Task: estimate the r2SCAN result for a Se-on-Br substitution (SeBr) in tetragonal LiBr (lithium bromide) [P4₂/mnm, #136] (1 in every 16 substituted).
Answer: a-axis lattice constant 6.986 Å, unit-cell edge length c 4.233 Å, average bond length at the dopant site (4 nearest neighbors) 2.593 Å and per-atom volume change ΔV/V_0 -0.042 %

Task: estimate the r2SCAN result for tetragonal ordered W₀.₁Mo₀.₉ [P4/mmm, #123].
Answer: a-axis lattice constant 3.154 Å and unit-cell edge length c 15.74 Å

Task: estimate the r2SCAN result for trigonal SrCoO₆At [P312, #149].
Answer: a-axis lattice constant 5.151 Å and unit-cell edge length c 5.454 Å

Task: estimate the r2SCAN result for tetragonal YCuSb₂ [P4/nmm, #129].
Answer: a-axis lattice constant 4.268 Å, unit-cell edge length c 10.05 Å, mass density 7.184 g/cm3, mean nearest-neighbour distance 2.874 Å and shortest interatomic distance d_min 2.653 Å
In the lab, it shows a = 4.258, c = 9.893 Å (polycrystal, X-ray powder diffraction refinement).

Q: What does r2SCAN give for substitutional Na (NaSi) in hexagonal diamond silicon (1 in every 36 substituted)?
A: The a-axis lattice constant is 3.847 Å, the unit-cell edge length c is 6.382 Å, the average bond length at the dopant site (4 nearest neighbors) is 2.741 Å and the per-atom volume change ΔV/V_0 is 1.665 %.

Task: estimate the HSE06 result for triclinic ordered Cs₀.₅K₀.₅InO [P1, #1].
Answer: a-axis lattice constant 13.93 Å, unit-cell parameter b 3.576 Å, unit-cell edge length c 6.543 Å, mass density 4.576 g/cm3, mean nearest-neighbour distance 2.439 Å and average distance from K to its 3 nearest neighbors 2.937 Å

Task: estimate the HSE06+D3 result for orthorhombic SeO₂ (selenium dioxide) [Pmc2₁, #26].
Answer: a-axis lattice constant 5.071 Å, unit-cell parameter b 4.501 Å and mass density 4.136 g/cm3
Experiment gives SeO2 (selenolite, P42/mbc) a density of 4.16 g/cm³ (calculated from X-ray cell).

Q: What does r2SCAN give for hexagonal NbMoN₂ [P6₃/mmc, #194]?
A: The a-axis lattice constant is 2.904 Å, the unit-cell edge length c is 11.44 Å, the mass density is 8.622 g/cm3, the mean nearest-neighbour distance is 2.200 Å and the shortest interatomic distance d_min is 2.197 Å.

Task: estimate the r2SCAN result for Al substituting for C (site 1 of 3) in Ag2CO3 [P-6] (1 in 6).
Answer: a-axis lattice constant 9.178 Å, unit-cell edge length c 3.262 Å, average bond length at the dopant site (3 nearest neighbors) 1.700 Å and per-atom volume change ΔV/V_0 2.206 %

Q: What does rVV10 give for Ti2Sn3S4Se6 [P1]?
A: The a-axis lattice constant is 3.737 Å, the unit-cell parameter b is 8.941 Å and the unit-cell edge length c is 11.47 Å.

Task: estimate the r2SCAN result for tetragonal LaYIr₂P₂O₂ [P4mm, #99].
Answer: a-axis lattice constant 3.964 Å and unit-cell edge length c 8.386 Å

Q: What does PBEsol give for tetragonal Mn₂Pd₉Al [P4/mmm, #123]?
A: The a-axis lattice constant is 3.860 Å and the unit-cell edge length c is 11.49 Å.